Calculated properties

Formula & Symmetry & Case & Method & Remark & Result & expt. \\
\hline
TaReSe$_{4}$ & No. 187 & - & PBE+D3(BJ) & - & energy of formation -0.47 eV/atom & - \\
RuCoPtCu & No. 99 & - & r2SCAN+rVV10 & doubtful & net moment 0.50 μB/atom & - \\
PtNi$_{2}$ & No. 71 & ε_[100] = -2%, uniaxial & DFT-PBEsol & - & longest distance from Pt to its first shell of neighbours 2.579 Å; mean transverse strain 0.631 % & - \\
graphite (C) & P63/mmc & - & rVV10 & - & volume 8.9 Å³/atom & volume 8.82 Å³/atom (diffraction) \\